Computed values

crystal, symmetry, system, theory, remark, result, experiment
BaYAgCuO5, P4mm, -, PBE, -, degree of spin polarisation around E_F -8.34 %; largest on-site spin moment 0.162 μB, -
Li2AgAl3O6, "C2/m, #12", (001)-plane biaxial strain: -0.8%, PBE, -, "strain energy per atom 0.946 meV atom⁻¹; average in-plane normal stress (+ tensile, − compressive) -1.798 GPa", -
Ta3Nb3C2P4, P-3m1, -, MACE-MPA-0 (machine-learned potential), -, "elastic stiffness constant C44 68.37 GPa; VRH Poisson's ratio 0.326; longitudinal wave speed c_L in a polycrystal 5.253 km s⁻¹; speed of sound (shear waves, polycrystal) 2.670 km s⁻¹; Debye temperature Θ_D from the average sound velocity 368.2 K", -
AgCuCl2, "P3m1, #156", under 2 GPa pressure, PBE, -, volume 22.0 Å^3/atom, -
HfTaSe4, P2/m, -, PBE+D3(BJ), -, distance from selenium to the closest atom in its first coordination shell 2.603 Å; largest Se–ligand distance in the first coordination shell 2.655 Å, -
La2O2Te, "I4/mmm, #139", -, SevenNet-l3i5 (machine-learned potential), -, volume 22.6 Å^3/atom, volume = 22.26 Å³/atom (diffraction)
Cd2SSe, "R3m, #160", +5.4% [11-20]/[0001] shear strain, vdW-DF2, doubtful: the gap is so narrow that the bands may be inverted, directional harmonic mean hole mass ⟨1/m_h*⟩⁻¹ 0.129 m_e, -
Ge2SiN4, "I-42d, #122", (100)-plane biaxial strain: -0.75%, PBEsol, -, calculated electronic band gap 2.62 eV, -
Al3P2As, "P3m1, #156", -, PBEsol, -, directional harmonic mean hole mass ⟨1/m_h*⟩⁻¹ 0.307 m_e, -
tetragonal CaWO4, -, -, HSE06@PBE, -, calculated lowest direct band-gap energy E_dir 5.838 eV, -
GeSiO4, "I-4, #82", (110)-plane biaxial strain: -2.4%, PBE, doubtful, directional harmonic mean hole mass ⟨1/m_h*⟩⁻¹ 4.000 m_e, -
wurtzite ZnSe, P63mc, -, PET-OMat-S (machine-learned potential), -, volume 23.6 Å^3/atom, volume = 22.39 Å³/atom (diffraction)
CdHgPBr, "Pmm2, #25", -, PBEsol, -, largest Cd–ligand distance in the first coordination shell 2.784 Å, -
SnMgO2, "P4mm, #99", -, r²SCAN+D3(BJ), -, volume 17.2 Å^3/atom, -
Cu2InAlO4, "C2/m, #12", (001)-plane biaxial strain: +0.5%, SevenNet-0 (machine-learned potential), -, "strain energy per atom 0.491 meV atom⁻¹; average in-plane normal stress (+ tensile, − compressive) 1.283 GPa", -
Nb2CrO6, "P42/mnm, #136", -, PBE+U, -, net magnetization 0.44 Bohr magnetons per atom, -
tetragonal SrZrO3, -, -0.8% [001] uniaxial strain, BLYP, -, electron band mass 0.69 m_e, -
Y2Sc3AlN6, Cm, -, HSE06, -, calculated electronic band gap 1.34 eV, -
As, -, "isolated sheet, uniaxial strain of +1% in the sheet plane, transverse to the shortest primitive vector", SevenNet-l3i5 (machine-learned potential), -, strain energy per atom 0.216 meV atom⁻¹; uniaxial stress (tension positive) 0.155 N/m, -
RbNa5S6, "Amm2, #38", -, AM05, -, formation enthalpy -0.86 eV/atom, -
CdHgS2, "Cm, #8", +1% [100] uniaxial strain, AM05, -, volume 25.5 Å^3/atom, -
Ag2Se, Pn-3m, -, GLLB-SC, -, calculated electronic band gap 2.95 eV, "Ag2Se (orthorhombic, P212121): band gap = 0.15 eV"
SrCaVO4, "I4mm, #107", -, PBE, doubtful: it includes the strain energy of another functional's geometry, formation enthalpy -2.73 eV/atom, -
LuPb2NbO6, "P4/mmm, #123", -, PBEsol, -, formation enthalpy -2.25 eV/atom, -
Fe6CoPdNi2, "P4mm, #99", -3% [100] uniaxial strain, PBEsol, -, volume 11.4 Å^3/atom, -
NaMnSb, "P4/nmm, #129", -2% [110] uniaxial strain, PBEsol, -, largest on-site spin moment 3.572 μB; strain energy per atom 1.631 meV atom⁻¹; uniaxial stress (tension positive) -1.161 GPa, "unstrained NaMnSb (P4/nmm): ordered moment = 4.08 μB (for Mn, at 24 K, by neutron diffraction)"
AuScF4, "Cmmm, #65", under 1 GPa pressure, PET-OMat-S (machine-learned potential), -, volume 16.9 Å^3/atom, -
InAl2AsBi2, "Cm, #8", -, PBEsol, -, volume 30.3 Å^3/atom, -
NbMo3O8, C2/m, -, PBE, doubtful: it includes the strain energy of another functional's geometry, formation enthalpy -2.02 eV/atom, -
Ba2RuSnO6, "P4/mmm, #123", +1% [100] uniaxial strain, PBE, -, c-axis lattice parameter 4.083 Å; D_calc 6.988 g cm⁻³; average nearest-neighbor distance ⟨d_NN⟩ 2.215 Å; distance from oxygen to the closest atom in its first coordination shell 2.041 Å; largest O–ligand distance in the first coordination shell 2.104 Å; mean lateral strain ε_lat -0.229 %, -
Pb2HfSnO6, "Fm-3m, #225", -, PBE, -, directional harmonic mean hole mass ⟨1/m_h*⟩⁻¹ 0.506 m_e, -
NbTa3Si4, Pmmm, -, PBEsol, -, mean density of states in a window of roughly ±0.2 eV centred on E_F 0.410 states/eV per atom, -